r2SCAN meta-GGA gives KLiSiF₆ (space group Cmc2₁) a magnetic moment of 0.0 μB/atom. r2SCAN meta-GGA predicts that Nb2NH (space group P3m1) has a volume of 11 Å³/atom. r2SCAN meta-GGA predicts that SrCr₂UO₆ (space group Pmn2₁) has a formation energy of -2.9 eV/atom. r2SCAN meta-GGA predicts that Cs2HgCl4 (space group Ama2) has a formation energy of -1.7 eV/atom. DFT (PBE) predicts that yttrium scandate (space group Pnma) has a volume of 12 Å³/atom. r2SCAN+rVV10 gives PbThF6 (space group P-6) a magnetic moment of 0.0 μB/atom. r2SCAN+rVV10 gives aluminium oxyiodide (space group Pca2₁) a formation energy of -2.1 eV/atom. r2SCAN+rVV10 gives LiMnGeF₇ (space group P3) (remark: the magnetic order is undecided) a largest atomic moment of 4.24 μB, a magnetisation of 0.17 T and a lead of parallel spins over the best other order of -16 meV per magnetic atom. HSE06 hybrid DFT gives LiAlP₂O₇ (space group P2₁) a magnetic moment of 0.0 μB/atom. r2SCAN meta-GGA predicts that Y₄Rh₇Ge₆ (space group Im3̄m) has a spin polarisation of the current, negative for the minority spin of 0.0 %. r2SCAN meta-GGA predicts that As4S3 (space group R3) has a formation energy of -0.1 eV/atom. r2SCAN+rVV10 gives diaboleite (Pb₂Cu(OH)₄Cl₂) a volume of 14 Å³/atom. In experiments on it, the volume is 14.63 Å³/atom (diffraction).